Calculated properties

With HSE06 hybrid DFT, we obtain for copper aluminum ditelluride [Pmc21] a calculated bandgap of 1.72 eV. Experiment gives CuAlTe2 (I-42d) a band gap of 2.06 eV.
With r2SCAN+rVV10, we obtain for AlBe2AgTe4 [I-42m] a calculated bandgap of 2.01 eV.
With HSE06 hybrid DFT, we obtain for Al5Ag6Si6BO24 [P2] a calculated bandgap of 3.85 eV.
With r2SCAN+rVV10, we obtain for SnGeO2F4 [C2/m] a calculated bandgap of 3.39 eV.
With HSE06+D3, we obtain for NaLiCdSnS4 [P2/c] a calculated bandgap of 2.27 eV.
Calculations on AgIn3Se5 [P1] with r2SCAN+rVV10 yield a calculated bandgap of 0.88 eV.
Calculations on Bi4Y5K4Se2 [P-3m1] (no spin) with r2SCAN+rVV10 yield a calculated bandgap of 0.00 eV.
With HSE06 hybrid DFT, we obtain for MgY2As2Te [P4/nmm] a calculated bandgap of 0.00 eV.
With r2SCAN meta-GGA, we obtain for Al2Ta4C3 [P-3m1] a calculated bandgap of 0.00 eV.
With DD-r2SCANH with spin-orbit coupling, we obtain for WTi5Zr3AlO20 [P-1] a calculated bandgap of 2.28 eV.
With HSE06 hybrid DFT, we obtain for Sc2Ba3O6 [I4/mmm] a calculated bandgap of 3.42 eV.
Calculations on MgTa6O16 [Pm] with HSE06 hybrid DFT yield a calculated bandgap of 3.59 eV.
With r2SCAN+rVV10, we obtain for CuLaTeSe [P3m1] a calculated bandgap of 1.34 eV.
Calculations on WTeSe [P21/m] with r2SCAN+rVV10 yield a calculated bandgap of 0.00 eV.
With HSE06 with spin-orbit coupling, we obtain for PbSrSeIF [P4/nmm] a calculated bandgap of 1.00 eV.
Calculations on Ga5Ti2Ge [P-4m2] with r2SCAN meta-GGA yield a calculated bandgap of 0.00 eV.
With HSE06 hybrid DFT, we obtain for Pr8CoV3O32As4 [I-4] (remark: 4f levels left out) a calculated bandgap of 2.85 eV.
With rev-vdW-DF2, we obtain for TlSbO3 [R-3] a calculated bandgap of 2.42 eV.
With HSE06 hybrid DFT, we obtain for Zr2KN3 [P-3m1] a calculated bandgap of 2.69 eV.
With G0W0 with spin-orbit coupling, we obtain for Si2Te3I2 [P-4] a calculated bandgap of 2.55 eV.
With HSE06 hybrid DFT, we obtain for MoV2HfO10 [Pc] a calculated bandgap of 3.50 eV.
With HSEsol, we obtain for Ti3GaTl9O12 [P1] a calculated bandgap of 2.22 eV.
With HSE06 hybrid DFT, we obtain for Mn7O8 [Fm-3m] a calculated bandgap of 2.25 eV.
With r2SCANh, we obtain for ReW7CuBa23O48 [F-43m] a calculated bandgap of 1.31 eV.